Simulation summary

When C40 Si₂V in P6₂22 is calculated with DFT (r2SCAN), the bulk elastic modulus is 188 GPa. Measurements on it find a bulk modulus of 167.2 GPa (single crystal, Hill average of measured single-crystal elastic constants).

When CCsN in R3m is calculated with diffusion Monte Carlo on cohesion (with LDA's fixed nodes, against r²SCAN), the DMC correction to the cohesive energy is 0.08 eV per atom.

When ZrMnPd6 in P4/mmm is calculated with DFT (r2SCAN), the bulk elastic modulus is 169 GPa.

When BiMoO4 in C2/c is calculated with DFT (r2SCAN), the V/N is 14 A^3/atom.